Computed values

SOGGA predicts that the point defect As$_{Te}$ (next to 1 Hg and 3 Mg) in MgHg$_3$SeTe$_3$ [R3m] (1 in every 12 substituted) has a substitutional energy of 1.31 eV. optB88-vdW predicts that Y substituting for Sr (17-fold site) in Sr3Mg3In8 [Immm] (11.1% Y) has a mean density of states in a window of roughly ±0.4 eV centred on E$_F$ of 0.387 states/eV per atom. When undoped MgTa2O6 (P42/mnm) is measured, the band gap is 4.28 eV (absorption edge in optical transmission). HSE06 gives Pb substituting for Mg in MgTa2O6 [P42/mnm] (1 in 4) a calculated widest band gap in the vicinity of the Fermi level of 2.273 eV and a calculated highest occupied to lowest unoccupied eigenvalue gap of 2.273 eV. SCAN+rVV10 predicts that the (110) surface of LaYAuZn [P4mm] (10.2 Å film) has a WF of 3.30 eV. r2SCAN+SOC gives IrCuAl2 [Fm-3m] a mean density of states in a window of roughly ±0.4 eV centred on E$_F$ of 0.358 states/eV per atom. PBEsol predicts that Zr$_3$TaSi$_4$C$_8$ [P1] has a ΔH$_f$ of -0.06 eV per atom. MACE-MPA-0 (machine-learned potential) predicts that the (110) ScNiAl$_4$ surface [P2$_1$/m] (11.4 Å thick film) has a γ$_{surf}$ of 1.54 J/m². PBEsol predicts that the point defect Ru$_{Si}$ in BC8 Si (1 in every 64 substituted) has a substitutional energy of 0.07 eV. PBEsol predicts that N substituting for O (site 3 of 3) in LiRuPb2O6 [P21/c] (1 in 24) has a mean density of states in a window of roughly ±0.4 eV centred on E$_F$ of 0.360 states/eV per atom, a spin polarization P close to the Fermi level of 6.59 %, a net spin magnetic moment per cell of 2.345 μB and a largest atomic spin magnetic moment of 0.588 μB. HSE06 gives the (001) PbO$_2$ surface [Pnma] (5.6 Å thick film) a calculated lowest direct band-gap energy E$_{dir}$ of 1.277 eV. DD-RSH-CAM gives the point defect Sn$_{Pb}$ in In$_2$PbCl$_2$Br$_2$ [P-1] (1 in every 5 substituted) a calculated widest band gap in the vicinity of the Fermi level of 2.961 eV and a calculated highest occupied to lowest unoccupied eigenvalue gap of 2.961 eV. r2SCAN gives the (10-10) BaPt$_3$ surface [R-3m] (3.9 Å thick film) a WF of 3.01 eV. PET-MAD-S 1.6 (machine-learned potential) predicts that Hf$_5$TiNbN$_7$ [R3m] has a G$_H$ of 126.2 GPa, an E$_{Hill}$ of 320.1 GPa, a C11 of 385.9 GPa, a C12 of 125.7 GPa, a C13 of 175.2 GPa and a C33 of 350.9 GPa. r2SCAN gives Hg2Mg3STe4 [Cm] a unit-cell edge length a of 7.814 angstrom, a b of 4.528 angstrom, a cell parameter along the c axis of 18.46 angstrom, a mass density of 5.220 g cm⁻³, a mean nearest-neighbour (NN) spacing of 2.705 angstrom and an average distance from Te to its 4 nearest neighbors of 2.795 angstrom. r2SCAN predicts that the neutral point defect Va$_{Al}$ in In$_3$AlP$_2$As$_2$ [C2] (supercell of 32 atoms) has a mean outward NN displacement Δr around the defect of -0.162 angstrom and a largest atomic shift in the host crystal of 0.243 angstrom. HSE06 gives the neutral point defect Li$_{Y}$ in Li$_2$YScSe$_4$ [P2/m] (supercell of 32 atoms) a calculated widest band gap in the vicinity of the Fermi level of 2.230 eV and a calculated highest occupied to lowest unoccupied eigenvalue gap of 0.000 eV. PBEsol gives Li$_4$Ba$_2$SrCaP$_4$ [C2/m] a calculated energy band gap of 0.73 eV. SevenNet-l3i5 (machine-learned potential) gives Ga$_3$AlIn$_2$Sb$_3$As$_3$ [P1] a polycrystalline P-wave velocity of 3.852 km s⁻¹, a transverse acoustic velocity v$_T$ in polycrystalline form of 2.023 km s⁻¹ and a θ$_D$ from the mean sound velocity of 220.0 K. rVV10 gives a nanosheet of In$_2$SiS$_2$Se [P-1] (1 monolayer) a m$_e$* of 0.79 m_0. PBEsol predicts that UPtGe [Imm2] has a mean density of states in a window of roughly ±0.2 eV centred on E$_F$ of 1.977 states/eV per atom, a spin polarization P close to the Fermi level of 66.13 % and a largest atomic spin magnetic moment of 1.682 μB. Measurements on bulk Cs3Bi2Cl9 (Pnma) find a smallest direct gap of 4.42 eV (295 K, continuum onset). N12-SX gives the (10-11) Cs$_3$Bi$_2$Cl$_9$ surface [P321] (10.8 Å thick film) a calculated lowest direct band-gap energy E$_{dir}$ of 4.129 eV. HSE06 predicts that HfSi$_2$O$_6$ [C2/c] has a unit-cell edge length a of 9.879 angstrom, a b of 9.148 angstrom and a cell parameter along the c axis of 5.383 angstrom. optB88-vdW gives the neutral point defect Ca$_{Ba}$ in BaCaSn$_2$O$_6$ [Pmn2$_1$] (40-atom cell, chemical potentials of the pure elements) (remark: doubtful: it includes the strain energy of another functional's geometry) a formation energy E$_f$ of -0.45 eV. r2SCAN gives the neutral point defect H$_{i}$ in MnPt$_3$Sb$_8$ [R-3] (24-atom cell, chemical potentials of the pure elements) (remark: not the ground state) a formation energy E$_f$ of 0.46 eV. Measurements on Ba2LaRuO6 (P-1) find an ordered moment of 1.96 μB (powder, for Ru, neutron diffraction). LC-ωPBE gives triclinic Ba2LaRuO6 [P-1, #2] (remark: not the ground state) a calculated widest band gap in the vicinity of the Fermi level of 7.708 eV, a calculated highest occupied to lowest unoccupied eigenvalue gap of 7.708 eV and a largest atomic spin magnetic moment of 1.999 μB. BEEF-vdW gives the point defect Cu$_{Co}$ (next to 5 Co, 2 Nb and 6 Ti) in Ti$_5$NbCo$_6$ [C2/m] (1 in every 12 substituted) (remark: doubtful: it includes the strain energy of another functional's geometry) a substitutional energy of 0.68 eV. r2SCAN+rVV10 gives antiperovskite Sc$_3$InN a mean density of states in a window of roughly ±0.4 eV centred on E$_F$ of 0.461 states/eV per atom. r2SCAN predicts that Ga substituting for Sn in NbNi2Sn [Fm-3m] (1 in 8) (remark: doubtful) has a mean density of states in a window of roughly ±0.4 eV centred on E$_F$ of 0.516 states/eV per atom. As measured, Sb2Se3 (orthorhombic, Pbnm setting, Pnma) has an ionisation energy of 5.13 eV ((100) face, XPS valence band edge and secondary electron cut-off). LDA predicts that a nanosheet of antimonselite (Sb$_2$Se$_3$) (1 monolayer) has a valence band maximum below the vacuum level of 5.24 eV. PBEsol+DMFT gives a neutral Ni vacancy in Pd4NiAlP [P4/mmm] (28-atom cell) a largest long-lived d-shell local moment in the paramagnetic state of 0.089 μB and a maximum instantaneous local moment of a d shell of 0.989 μB. r2SCAN predicts that the point defect Ta$_{W}$ (site 1 of 2) in Sr$_3$WO$_6$ [R-3] (1 in every 4 substituted) has a unit-cell edge length a of 9.878 angstrom, a cell parameter along the c axis of 11.54 angstrom, a doped-site bond distance d$_{avg}$, averaged over the 6 nearest neighbours of 2.002 angstrom and a lattice volume change on a per-atom basis of 0.878 %. HSE06 predicts that the (010) Co$_3$Si surface [Cmcm] (7.3 Å thick film) (remark: doubtful: the cells may be in different spin or electronic states, so their differences needn't come from the stated change) has a net magnetic moment μ of 1.22 Bohr magnetons per atom.